First-principles data

At the revPBE level, WPdGe2 (space group P21) (remark: doubtful: it includes the strain energy of another functional's geometry) shows a formation energy of -0.05 eV/atom.
At the vdW-DF-cx level, trigonal PtSTe (space group P3m1, trigonal) (pressure: 0.5 GPa) shows a density of states within about 0.2 eV of the Fermi level of 0.286 states/eV per atom and a mean Fermi velocity of 4.853 10⁵ m/s.
At the rev-vdW-DF2 level, monoclinic TaMoS4 (space group Pm, monoclinic) shows a density of states within about 0.2 eV of the Fermi level of 0.447 states/eV per atom.
According to SevenNet-l3i5 (machine-learned potential), cubic ordered Ga0.25Al0.75N (space group P-43m, cubic) has a formation energy of -1.20 eV/atom.
According to r2SCAN, CsCl-type TiRu has a volume of 14.5 Å³/atom. When it is measured, the volume is 14.42 Å³/atom (diffraction).
According to PET-MAD-S 1.6 (machine-learned potential), hexagonal NbW4MoC6 (space group P-6m2, hexagonal) has a bulk modulus of 310 GPa.
According to PBE+U, Eu4Fe3B6 (space group R-3m) has a magnetic moment of 1.74 μB/atom.
According to GW (G0W0@LDA), rhombohedral barium metatitanate (space group R3m, rhombohedral) has a calculated band gap of 4.34 eV. Measurements on BaTiO3 (P4mm) find a band gap of 3.2 eV (undoped).
According to r2SCAN+D3(BJ), Cu2AuIn (space group F-43m) (at 16 GPa) has a volume of 14.0 Å³/atom.
At the HSEsol level, orthorhombic Ge2N2O (space group Cmc2_1, orthorhombic) shows a calculated smallest direct gap of 4.480 eV.
According to r2SCAN+rVV10, cubic chromium disilicide (space group Fm-3m, cubic) has a density of states within about 0.2 eV of the Fermi level of 0.383 states/eV per atom, a mean Fermi velocity of 7.443 10⁵ m/s, a spin polarisation near the Fermi level of 0.06 %, a largest spin moment on one atom of 3.046 μB and an energy relative to the P6422 structure of 420.2 meV/atom.
At the PBEsol level, PtNiCo2 (space group P4mm) shows a Drude plasma energy (along c) of 5.650 eV, a resistivity times mean free path, ρλ (mean over directions) of 9.096 10⁻¹⁶ Ω m², a resistivity times mean free path, ρλ (in the basal plane) of 9.878 10⁻¹⁶ Ω m² and a resistivity times mean free path, ρλ (along c) of 7.851 10⁻¹⁶ Ω m².
According to r2SCAN, trigonal Cd4Hg2SSe5 (space group P3m1, trigonal) (under uniaxial strain of +0.5% in the [0001] direction) has a lattice constant a of 4.319 Å, a lattice constant c of 21.28 Å, a density of 6.172 g/cm³, a mean distance to the nearest neighbour of 2.636 Å, a shortest distance from Hg to its first shell of neighbours of 2.612 Å and a longest distance from Hg to its first shell of neighbours of 2.690 Å.
According to PBE+U, NaVGe2O6 (space group C2/c) has a magnetic moment of 0.20 μB/atom.
According to PBEsol, hexagonal KSrCO3F (space group P-6m2, hexagonal) (under uniaxial strain of +1.5% in the [0001] direction) has an electron effective mass of 0.61 m_e.
According to GW (G0W0@LDA), cubic titanium(IV) oxide (space group Fm-3m, cubic) has a calculated band gap of 2.30 eV. In experiments on TiO2 (phase not stated), the band gap is 3.2 eV (pure).
According to PBEsol, Li2SrSnS4 (space group I-42m) (remark: without LO-TO splitting) has a highest zone-center phonon of 372 cm-1.
According to GFN1-xTB (tight binding), monoclinic SnSi5Ge6 (space group C2, monoclinic) (-1% (010) biaxial strain) (remark: without LO-TO splitting) has a highest zone-center phonon of 350 cm-1.
At the LDA level, LaBiFe2O6 (space group R3) (-1% biaxial strain in the (0001) plane) shows a magnetic moment of 0.00 μB/atom.
According to HSE06, 2H-MoTe2 (space group P63/mmc) (+1% uniaxial strain along [11-20]) has a calculated smallest direct gap of 1.377 eV. In experiments on unstrained MoTe2 (P63/mmc), the smallest direct gap is 1.03 eV (room-temperature photoluminescence).
At the PET-OMat-S (machine-learned potential) level, trigonal Co7Ge2Si2 (space group P3m1, trigonal) shows a volume of 11.9 Å³/atom.
At the r2SCAN+SOC level, rhombohedral Ge2C3 (space group R-3m, rhombohedral) shows a calculated band gap of 0.37 eV.
At the HSEsol level, wurtzite Si0.5Ge0.5 (space group P6_3mc, hexagonal) shows a calculated band gap of 0.95 eV. As measured, Si0.5Ge0.5 (alloy, amorphous) has an optical gap of 1.43 eV (film, hydrogenated a-Si,Ge:H, about 50 at.% Ge, magnetron sputtered, Tauc plot).
At the PBE level, rhombohedral ordered Sc0.75Ga0.25N (space group R-3m, rhombohedral) shows a density of 4.878 g/cm³, a mean distance to the nearest neighbour of 2.222 Å, a lattice constant a of 3.170 Å, a lattice constant c of 30.59 Å and a mean distance from the Ga site to its 6 nearest neighbours of 2.187 Å.